Compound, Symmetry, System, Functional, Remark, Result, experiment
magnesium tantalum oxide Mg3TaO4, "Cmmm, no. 65", lattice fixed to that of Mg3VO4, SevenNet-0 (machine-learned potential), -, G_Hill 34.58 GPa; aggregate Young's modulus Y (VRH) 97.41 GPa; isotropic Poisson ratio (VRH) 0.409; longitudinal wave speed cL in a polycrystal 5.795 km/s; isotropic aggregate VS 2.278 km/s; Debye temperature from elastic constants 358.0 K, -
La2HoO4Cl, "P4/mmm, no. 123", -, HSE06, -, mean atomic volume 18.4 Å3/atom, -
TiNb3Co7Cu intermetallic, "R3m, no. 160", -4.5% [11-20] uniaxial strain, AM05, -, electronic density of states near the Fermi level (within about 0.4 eV) 1.403 states/eV per atom, -
magnesium zinc oxide Mg4Zn3O7, "R3m, no. 160", "-4.5% equibiaxial strain in (11-20), other strain components zero", r2SCAN, -, electron effective mass 0.41 m₀, -
Ag12Zn3Sn intermetallic, "P4/mmm, no. 123", -, PET-OMAD-S (machine-learned potential), -, c44 41.00 GPa; isotropic Poisson ratio (VRH) 0.370; longitudinal wave speed cL in a polycrystal 3.783 km/s; isotropic aggregate VS 1.716 km/s; Debye temperature from elastic constants 226.5 K, -
Pt7In intermetallic, "Fm-3m, no. 225", -, LDA, -, formation energy -0.19 eV atom⁻¹, -
Au2SnBi, P3m1, -, r2SCAN, -, formation energy -0.06 eV atom⁻¹, -
NiCoPd3Al, P-6m2, -, LDA+SOC, -, calculated energy band gap 0.00 eV, -
Cu6Si2O7, "C2/m, no. 12", -, r2SCAN, -, mean atomic volume 11.2 Å3/atom, -
magnesium tin zinc telluride MgSn2ZnTe4, "Pmm2, no. 25", -, PBEsol, -, mean atomic volume 34.6 Å3/atom, -
cadmium mercury sulfide CdHg3S4, "P-43m, no. 215", (110) plane strained biaxially by +1.5%, PBEsol, -, calculated energy band gap 0.00 eV, -
Co2Ti3Al3 intermetallic, "P4/mmm, no. 123", -, SOGGA, -, calculated energy band gap 0.00 eV, -
tantalum gold antimonide TaAu6Sb, "P4/mmm, no. 123", -, HSE06, -, formation energy 0.14 eV atom⁻¹, -
La2Mn2Al2C, C2/m, spins ferromagnetic, PBEsol, -, magnetic moment 0.41 μB/atom, -
Hg5Mg3S7Se, "P3m1, no. 156", -, r2SCAN, -, formation energy -0.73 eV atom⁻¹, -
Cr2Ir2CoNi, Pm, -, PBEsol, -, mean atomic volume 11.8 Å3/atom, -
barium aluminum oxide Ba2Al2O5, "P4/mmm, no. 123", at 5 GPa, HSE06, -, a-axis lattice constant 3.788 Å; cell parameter along the c axis 8.028 Å; crystallographic density Dx 5.892 g/cm3; average nearest-neighbor distance ⟨dNN⟩ 2.046 Å; minimum first-shell coordination distance d_min of Ba 2.670 Å; longest Ba bond length in the first coordination shell 2.851 Å, -
Hf3ScC2Te2, "P-3m1, no. 164", "P-3m1 ordering, 0% unlike pairs", PET-MAD-S 1.6 (machine-learned potential), -, mean atomic volume 17.6 Å3/atom, -
cesium rubidium manganese oxide CsRb2MnO4, "I-4, no. 82", -, PET-OMat-S (machine-learned potential), -, wavenumber of the lowest-lying optical phonon at the Brillouin zone centre (negative if imaginary) 17.17 1/cm, -
thallium lead iodide (TlPbI3), "Cmcm, no. 63", -, LAK, -, electron effective mass 0.39 m₀, -
silver copper tin telluride AgCuSnTe3, "P21/m, no. 11", -, HSE06, doubtful: it includes the strain energy of another functional's geometry, formation energy -0.10 eV atom⁻¹, -
Al3CuNiPdZr3, "P-6, no. 174", (11-20) plane strained biaxially by +0.75%, r2SCAN, -, a-axis lattice constant 6.679 Å; cell parameter along the c axis 3.942 Å; crystallographic density Dx 6.406 g/cm3; average nearest-neighbor distance ⟨dNN⟩ 2.600 Å; minimum first-shell coordination distance d_min of Zr 2.694 Å; longest Zr bond length in the first coordination shell 3.114 Å, -
potassium indium bromide K3In2Br5, "I4/mmm, no. 139", (100) plane strained biaxially by -1.2%, PET-OMat-S (machine-learned potential), -, mean atomic volume 37.1 Å3/atom, -
GaSe, Fm-3m, -, HSE06, -, mean atomic volume 20.5 Å3/atom, GaSe (P63/mmc): volume 24.13 Å³/atom (diffraction)
Zn2Cd2STe3, "R3m, no. 160", -, HSE06, -, mean atomic volume 29.7 Å3/atom, -
C2N2O, "Cmce, no. 64", -, optPBE-vdW, -, mean atomic volume 17.2 Å3/atom, -
magnesium cadmium mercury telluride Mg2CdHg2Te5, "C2221, no. 20", -, PET-OMAD-S (machine-learned potential), -, mean atomic volume 34.0 Å3/atom, -
K6Fe2O5, Cm, -, mTASK, -, magnetic moment 0.00 μB/atom, -
NbReSe4, Pm, -, r²SCAN+D3(BJ), -, average Re-site bond length (6 nearest neighbors) 2.517 Å, -
lithium sodium bismuth telluride LiNaBi2Te4, "P2/m, no. 10", -, PBEsol, -, G_Hill 18.20 GPa; aggregate Young's modulus Y (VRH) 45.72 GPa; isotropic Poisson ratio (VRH) 0.256; longitudinal wave speed cL in a polycrystal 2.912 km/s; isotropic aggregate VS 1.667 km/s, -
calcium iron oxide CaFe7O12, "Im-3, no. 204", -, SevenNet-0 (machine-learned potential), not the ground state, wavenumber of the lowest-lying optical phonon at the Brillouin zone centre (negative if imaginary) -112.5 1/cm, -
FeRhPd2 intermetallic, "P4/mmm, no. 123", parallel spins, LDA (VWN), -, magnetic moment 1.04 μB/atom, -